Relaxed structures from a DFT study of vanadium (V, which isn't a vacancy) on Hf's site in HfO2 (P42/nmc)

They can include metastable forms and reference structures, such as a clean host or a free molecule. Learned potentials proposed many of the starting structures, and made any amorphous part.

A periodic cell (Hf19O40V, charge -3, net moment 2 μB), relaxed in DD-RSH-CAM with forces of up to 0.13 eV/Å left:
60
Lattice="3.5764 7.1528 -5.2019 3.5764 7.1528 5.2019 7.1528 -3.5764 -5.2019" pbc="T T T"
O 9.976 2.47 -8.11
O 8.251 4.39 -7.614
Hf 6.38 4.389 -6.661
Hf 9.875 4.566 -6.314
O 6.566 2.603 -5.777
O 9.637 2.655 -5.598
O 13.557 9.832 -5.461
O 6.188 6.071 -5.449
O 9.885 6.42 -5.415
O 8.098 0.737 -4.974
O 4.464 4.253 -4.971
O 8.104 4.56 -4.95
O 11.695 8.158 -5.009
O 7.919 7.921 -4.928
O 4.858 7.962 -4.631
Hf 8.033 2.657 -4.092
Hf 4.548 6.049 -4.011
Hf 11.605 6.37 -4.022
Hf 8.083 9.779 -4.039
Hf 4.315 2.554 -3.817
Hf 11.774 9.829 -3.833
Hf 8.041 -0.981 -3.739
Hf 8.061 6.268 -3.723
O 6.25 2.341 -3.17
O 9.89 10.231 -3.195
O 6.158 -0.748 -2.86
O 9.76 2.67 -2.935
O 6.382 9.887 -2.85
O 2.525 2.714 -2.82
O 9.91 6.065 -2.782
O 6.225 6.266 -2.781
O 7.869 4.266 -2.465
O 8.359 8.163 -2.513
O 4.548 4.306 -2.376
O 11.525 8.105 -2.428
O 8.1 0.767 -2.322
O 4.336 0.994 -2.315
O 8.065 11.76 -2.286
O 4.375 8.306 -2.143
Hf 6.228 0.949 -1.495
V 6.32 8.073 -1.536
Hf 9.661 4.344 -1.447
Hf 2.667 4.433 -1.324
Hf 6.304 11.481 -1.291
Hf 6.223 4.668 -1.196
Hf 9.849 7.767 -1.186
Hf 2.656 0.787 -1.118
O 6.008 2.692 -0.509
O 2.829 2.667 -0.294
O 6.179 9.736 -0.173
O 10.049 5.961 -0.132
O 6.178 6.375 -0.091
O 7.988 4.368 0.141
O 4.41 4.574 0.243
O 8.334 8.007 0.291
O 4.107 8.04 0.554
Hf 8.065 6.191 1.155
Hf 4.561 6.268 1.459
O 6.414 6.164 2.385
O 4.476 7.741 3.119

A periodic cell (Hf19O40V, charge -4, net moment 3 μB), relaxed in DD-RSH-CAM with forces of up to 0.11 eV/Å left:
60
Lattice="3.5764 7.1528 -5.2019 3.5764 7.1528 5.2019 7.1528 -3.5764 -5.2019" pbc="T T T"
O 9.832 2.676 -8.071
O 8.02 4.537 -7.475
Hf 9.931 4.491 -6.694
Hf 6.287 4.473 -6.305
O 6.581 2.599 -5.554
O 9.791 6.248 -5.622
O 9.815 2.78 -5.499
O 6.448 6.414 -5.459
O 13.468 9.68 -5.426
O 11.51 8.02 -4.883
O 8.298 0.858 -4.77
O 7.953 4.525 -4.783
O 8.336 8.204 -4.848
O 4.791 4.417 -4.746
Hf 7.988 -1.068 -4.066
Hf 11.645 6.167 -3.992
Hf 8.02 2.67 -3.877
Hf 4.461 6.235 -3.862
Hf 7.998 6.402 -3.934
Hf 11.583 9.818 -3.869
Hf 4.282 2.596 -3.793
Hf 7.867 9.863 -3.705
O 6.255 -0.782 -2.991
O 9.821 6.451 -3.035
O 9.938 2.595 -2.868
O 6.15 2.727 -2.905
O 6.249 6.037 -2.904
O 9.795 9.802 -2.926
O 6.041 10.073 -2.88
O 2.538 2.821 -2.672
O 4.395 8.039 -2.678
O 4.412 0.89 -2.279
O 7.879 8.082 -2.33
O 7.958 1.202 -2.225
O 4.357 4.43 -2.223
O 8.092 4.373 -2.241
O 11.617 8.232 -2.246
O 8.039 11.297 -2.069
Hf 2.498 0.879 -1.536
Hf 6.204 4.476 -1.444
Hf 9.734 8.048 -1.441
Hf 6.165 11.574 -1.391
Hf 6.231 0.981 -1.215
Hf 9.807 4.336 -1.215
Hf 2.58 4.443 -1.137
O 10.206 6.247 -0.538
V 6.482 8.023 -0.529
O 6.526 2.844 -0.31
O 2.673 2.511 -0.216
O 6.345 6.006 -0.099
O 6.319 10.018 -0.071
O 0.887 0.718 0.032
O 4.373 8.09 -0.03
O 8.406 8.003 0.29
O 4.32 4.46 0.403
O 8.461 4.541 0.443
Hf 4.507 6.403 1.16
Hf 7.856 6.301 1.458
O 6.057 6.053 2.542
O 4.301 8.093 2.647

A periodic cell (Hf19O40V, charge -3, net moment 4 μB), relaxed in DD-RSH-CAM with forces of up to 0.11 eV/Å left:
60
Lattice="3.5764 7.1528 -5.2019 3.5764 7.1528 5.2019 7.1528 -3.5764 -5.2019" pbc="T T T"
O 9.981 2.482 -8.105
O 8.247 4.39 -7.608
Hf 6.375 4.382 -6.658
Hf 9.868 4.559 -6.309
O 6.571 2.597 -5.777
O 9.645 2.651 -5.588
O 13.559 9.823 -5.457
O 6.2 6.071 -5.447
O 9.869 6.416 -5.411
O 8.1 0.735 -4.974
O 4.482 4.252 -4.978
O 11.671 8.165 -5.014
O 8.104 4.551 -4.945
O 7.919 7.927 -4.927
O 4.864 7.957 -4.621
Hf 8.033 2.648 -4.085
Hf 4.558 6.041 -4.004
Hf 11.603 6.376 -4.024
Hf 8.084 9.784 -4.039
Hf 4.317 2.55 -3.822
Hf 11.778 9.83 -3.827
Hf 8.032 -0.981 -3.738
Hf 8.068 6.272 -3.734
O 6.245 2.342 -3.17
O 9.889 10.218 -3.192
O 6.153 -0.737 -2.864
O 9.765 2.662 -2.928
O 6.379 9.887 -2.857
O 2.526 2.718 -2.825
O 9.913 6.062 -2.781
O 6.238 6.268 -2.779
O 7.871 4.259 -2.462
O 8.353 8.142 -2.507
O 4.548 4.316 -2.383
O 11.532 8.104 -2.429
O 8.097 0.777 -2.327
O 4.329 0.993 -2.317
O 8.065 11.751 -2.291
O 4.365 8.326 -2.137
Hf 6.224 0.948 -1.493
V 6.305 8.096 -1.545
Hf 9.659 4.347 -1.442
Hf 2.671 4.435 -1.323
Hf 6.301 11.491 -1.301
Hf 6.227 4.669 -1.198
Hf 9.85 7.764 -1.185
Hf 2.656 0.788 -1.116
O 5.992 2.695 -0.517
O 2.832 2.669 -0.3
O 6.173 9.751 -0.175
O 10.061 5.957 -0.13
O 6.188 6.38 -0.101
O 7.988 4.359 0.145
O 4.415 4.575 0.243
O 8.335 8.008 0.286
O 4.112 8.043 0.558
Hf 8.06 6.191 1.15
Hf 4.561 6.27 1.456
O 6.41 6.155 2.381
O 4.477 7.735 3.125
